Simulation summary

Within revM11, CaPb$_{2}$B$_{6}$O$_{12}$ (R$\bar{3}$) (-2.25% biaxial strain in the (0001) plane, other dimensions held) is found to have a theoretical smallest direct gap of 10.76 eV.

C$_{10}$H$_{24}$P$_{2}$O$_{4}$ (C2/m) was studied in r2SCAN+D3(BJ) (remark: doubtful: the cell isn't fully relaxed), where its theoretical smallest direct gap equals 3.812 eV.

CSe (Pnma) (at 0.5 GPa) was studied in HSE06+D3, where its theoretical smallest direct gap equals 3.883 eV and its median energy of the optical transitions equals 6.305 eV.

C$_{8}$H$_{4}$N$_{2}$Se$_{2}$ (P2$_{1}$/c) was studied in HSE06+D3, where its theoretical smallest direct gap equals 3.719 eV.

Cd$_{3}$MgSe$_{4}$ (P2$_{1}$/m) was studied in DFT-HSE06, where its theoretical smallest direct gap equals 0.918 eV.

BeCd5Te6 (P3m1) (+1.2% biaxial strain in the (11-20) plane) was studied in PBEsol+D3(BJ), where its theoretical smallest direct gap equals 0.610 eV.

Li2NbVTe4 (P-6m2) was studied in DFT-HSE06, where its theoretical smallest direct gap equals 0.535 eV.

YGaN2 (P-3m1) was studied in M05, where its theoretical smallest direct gap equals 2.340 eV and its median energy of the optical transitions equals 7.116 eV.

PbCsI$_{2}$Br (Pmmm) was studied in rSCAN, where its theoretical smallest direct gap equals 2.641 eV.

Li2BaGeO4 (I-42m) was studied in DD-r2SCANH, where its theoretical smallest direct gap equals 7.156 eV.

SrB$_{2}$O$_{4}$ (Cccm) was studied in DFT-PBEsol, where its theoretical smallest direct gap equals 5.110 eV.

Zn$_{2}$Hg$_{2}$SeTe$_{3}$ (P$\bar{4}$m2) was studied in DFT-HSE06, where its theoretical smallest direct gap equals 0.690 eV and its median energy of the optical transitions equals 4.665 eV.

ZnPd$_{3}$O$_{6}$ (Cmmm) (-1.5% uniaxial strain along [010]) was studied in WC, where its theoretical smallest direct gap equals 0.284 eV.

PbTi3O7 (P21/m) (-1.5% uniaxial strain along [010]) was studied in B1WC, where its theoretical smallest direct gap equals 3.552 eV.

Within GFN1-xTB (tight binding), AgI$_{3}$ (R$\bar{3}$m) (at 3 GPa) is found to have a theoretical smallest direct gap of 0.417 eV.

Ge$_{3}$As$_{2}$Sb (C2/m) (+3% biaxial strain in the (001) plane) was studied in HSEsol, where its theoretical smallest direct gap equals 0.715 eV.

Within DD-r2SCANH, Zn$_{3}$HgSe$_{4}$ (I$\bar{4}$2m) is found to have a theoretical smallest direct gap of 1.731 eV.

Within rSCAN, chalcopyrite GaCuS$_{2}$ (+0.75% uniaxial strain along [100]) is found to have a theoretical smallest direct gap of 1.230 eV. When unstrained GaCuS2 (chalcopyrite, I-42d) is measured, the band gap is 2.43 eV (300 K).

Within DD-RSH-CAM, double perovskite Ba2YSbO6 (Fm-3m) is found to have a theoretical smallest direct gap of 7.037 eV and a median energy of the optical transitions of 12.29 eV.

Within evGW0@r2SCAN, MgCa$_{2}$O$_{3}$ (P$\bar{3}$m1) is found to have a theoretical smallest direct gap of 6.899 eV.

Within DFT-HSE06, SrSi2-type BaSi$_{2}$ (at 4.5 GPa) is found to have a theoretical smallest direct gap of 0.346 eV. Measurements on BaSi2 (Pnma) find a smallest direct gap of 1.39 eV (film, 500 nm, 295 K, direct absorption edge from photocurrent spectrum).

Within rev-vdW-DF2, C6H14N8NiO2 (P21/c) (at 2 GPa) is found to have a theoretical smallest direct gap of 1.223 eV.

TaAgO$_{3}$ (C2/m) (at 3 GPa) was studied in M08-SO, where its theoretical smallest direct gap equals 6.507 eV.

SbSe$_{2}$ (C2/m) (+1% biaxial strain in the (001) plane) was studied in HSE06+D3, where its theoretical smallest direct gap equals 1.320 eV, its energy relative to the unstrained cell equals 1.451 meV/atom and its mean in-plane stress, positive in tension equals 0.876 GPa.

Within mBEEF, NaGaTe2 (P-4m2) (on the lattice of AgGaTe2) is found to have a theoretical smallest direct gap of 0.888 eV.

Within r2SCAN0, Nb$_{2}$Sr$_{2}$O$_{7}$ (Cmc2$_{1}$) is found to have a theoretical smallest direct gap of 5.426 eV. In experiments on Nb2Sr2O7 (Cmc21), the band gap is 3.9 eV (layered perovskite).

chalcopyrite AlCuSe$_{2}$ (+1% uniaxial strain along [001], other dimensions held) was studied in DFT-HSE06, where its theoretical smallest direct gap equals 2.260 eV, its hole mass (harmonic mean over directions) equals 0.482 m_e, its energy relative to the unstrained cell equals 0.469 meV/atom and its uniaxial stress, positive in tension equals 0.928 GPa. As measured, unstrained AlCuSe2 (I-42d) has a band gap of 2.72 eV (298 K, direct).

36H-SiC (P3m1) (+4.5% shear strain between [0001] and [11-20]) was studied in DFT-HSE06, where its theoretical smallest direct gap equals 3.775 eV, its energy relative to the unstrained cell equals 11.24 meV/atom and its shear stress equals 7.764 GPa. In the lab, unstrained SiC (3C, F-43m) shows a smallest direct gap of 6.0 eV (298 K).

MgPbSSe (P-6m2) (+0.8% biaxial strain in the (0001) plane) was studied in GW (G₀W₀@PBE), where its theoretical smallest direct gap equals 1.310 eV.

Within DFT-PBEsol, MgZn2O3 (I-4m2) is found to have a theoretical smallest direct gap of 1.372 eV. Measurements on MgZn2O3 (alloy, P63mc) find a band gap of 3.99 eV (film, optical transmission).

Within DFT-HSE06, Ge$_{2}$ZnO$_{3}$ (P2$_{1}$/m) is found to have a theoretical smallest direct gap of 1.637 eV and a hole mass (harmonic mean over directions) of 0.874 m_e.

Within SCAN, Zr2SnSiO8 (Imm2) (on the lattice of Ge2SnSiO8) is found to have a theoretical smallest direct gap of 3.849 eV.